orthorhombic Se4SnTi [No. 31]
functional: optB88-vdW
volume per atom: 25 A^3/atom

(001) orthorhombic LaMg2Ni surface [No. 63], 4.1 Å slab
functional: DFT (PBEsol)
surface energy: 1.1 J m-2

rhombohedral Ge2PbSi [No. 160]
functional: PET-OMat-S (machine-learned potential)
volume per atom: 27 A^3/atom

NaLiTaNbO6 [R3]
functional: PW91
remark: doubtful
CBM effective mass: 2.32 m_e

tetragonal SSiZr [No. 129], neutral S vacancy defect, 24-atom cell, μi = μi(pure element)
functional: DFT (PBEsol)
remark: doubtful: it includes the strain energy of another functional's geometry
defect formation enthalpy ΔHf: 3.5 eV

monoclinic CoFe3Ni3Pt5 [No. 10]
functional: vdW-DF-cx
remark: doubtful: it includes the strain energy of another functional's geometry
formation energy per atom: -0.1 eV/atom

(111) fcc Ru surface, 4.3 Å slab
functional: EAM (force field)
surface energy: 2.7 J m-2

hexagonal BaBiLi [No. 187]
functional: DFT (PBEsol)
volume per atom: 33 A^3/atom

(010) monoclinic AlIn3N6Sc2 surface [No. 12], 9.6 Å slab
functional: HSE06 hybrid DFT
ionisation energy: 4.4 eV

2H-SnS2 [P-3m1], sheet, 3 layers
functional: PBE+D3(BJ)
cleavage energy: 0.3 J m-2

rhombohedral CGe3 [No. 160], P dopant on a Ge site (site 9 of 12), 2.78% P doping
functional: AM05
density of states within about 0.4 eV of the Fermi energy: 0.168 states/eV per atom

rhombohedral O3Sc2 [No. 167]
functional: rigid-ion Morse (force field)
C44: 111.8 GPa
ν (Hill average): 0.294
longitudinal acoustic velocity (polycrystalline average): 9.338 km s⁻¹
S-wave velocity of the polycrystalline material: 5.044 km s⁻¹
θD^el: 737.4 K
experiment: O3Sc2 (Ia-3): Poisson's ratio = 0.288 (polycrystal, 99.8% dense, ultrasonic pulse-echo), longitudinal speed of sound = 8.803 km/s (polycrystal, 99.8% dense, ultrasonic pulse-echo), transverse speed of sound = 4.801 km/s (polycrystal, 99.8% dense, ultrasonic pulse-echo)

trigonal CoNiSi6Ti [No. 156], neutral Si vacancy defect (next to 1 Co, 3 Ni and 6 Si), 36-atom cell, μi = μi(pure element)
functional: DFT (PBEsol)
defect formation enthalpy ΔHf: 2.1 eV

ScTaPb4 [F222]
functional: r2SCAN meta-GGA
remark: doubtful: it includes the strain energy of another functional's geometry
formation energy per atom: 0.1 eV/atom

NbCu [P63/mmc], (10-10) surface, 3.4 Å film
functional: DFT (PBEsol)
density of states within about 0.2 eV of the Fermi energy: 2.441 states/eV per atom

(10-10) hexagonal CoSiTi surface [No. 189], 5.2 Å slab
functional: DFT-LDA
work function Φ: 3.8 eV

monoclinic As2Se3 [No. 12], 2D form, 1-layer
functional: HSE06 hybrid DFT
ionisation energy: 5.5 eV

monoclinic HfSe8VZr2 [No. 12], 2D form, 1-layer
functional: PBE+D3(BJ)
remark: doubtful
net spin moment: 0.1 μB per atom

monoclinic Ge2Ni3PdSi2 [No. 6]
functional: DFT (PBEsol)
formation energy per atom: -0.5 eV/atom

cubic C4SiTa3 [No. 215]
functional: MACE-MPA-0 (machine-learned potential)
formation energy per atom: 0.0 eV/atom

(111) L12 Ir3Sc surface, 11.2 Å slab
functional: DFT (PBE)
theoretical bandgap: 0.0 eV

GaSbP6 [R3m], (11-20) surface, 14.5 Å film
functional: DFT (PBEsol)
work function Φ: 4.9 eV

trigonal CaSb2Zn2 [No. 164]
functional: DFT (PBE)
density of states within about 0.4 eV of the Fermi energy: 0.063 states/eV per atom

orthorhombic Fe2Ni9Pt [No. 65]
functional: SCAN
net spin moment: 1.1 μB per atom

triclinic O2Si [No. 1], Sb dopant on a Si site (site 3 of 4), 1 out of 8
functional: DFT (PBE)
unit cell dimension a: 4.979 Å
b-axis length: 7.149 Å
length of lattice vector c: 6.840 Å
average bond length at the dopant site (4 nearest neighbors): 1.999 Å
relative change in volume per atom: 1.987 %

(100) D023-Ga3Zr surface, 8.0 Å slab
functional: WC
density of states within about 0.2 eV of the Fermi energy: 0.353 states/eV per atom

orthorhombic ordered Al0.5Ga0.5H3 [No. 74]
functional: PET-OMAD-S (machine-learned potential)
bulk modulus: 29 GPa

orthorhombic B2FeNi [No. 31], S dopant on a B site (next to 2 B, 3 Fe and 4 Ni), 1 out of 16
functional: DFT-LDA
density of states within about 0.4 eV of the Fermi energy: 0.523 states/eV per atom

monoclinic AlGaIn2N6Sc2 [No. 8]
functional: DFT (PBE)
remark: doubtful
harmonic average of the effective mass of holes over crystal directions: 1.742 m_e

orthorhombic ordered Sn0.25Si0.75C [No. 38]
functional: DFT (PBE)
unit cell dimension a: 3.222 Å
b-axis length: 6.463 Å
length of lattice vector c: 9.143 Å
crystal density: 4.379 g cm⁻³
average nearest-neighbor distance: 1.928 Å
average nearest-neighbor distance around C (CN = 4): 1.980 Å

(11-20) rhombohedral AlBN2 surface [No. 160], 8.5 Å slab
functional: PBEsol+D3(BJ)
remark: doubtful: it includes the strain energy of another functional's geometry
surface energy: 1.8 J m-2

(11-20) rhombohedral CHfNZr surface [No. 160], 8.1 Å slab
functional: MACE-MPA-0 (machine-learned potential)
surface energy: 2.9 J m-2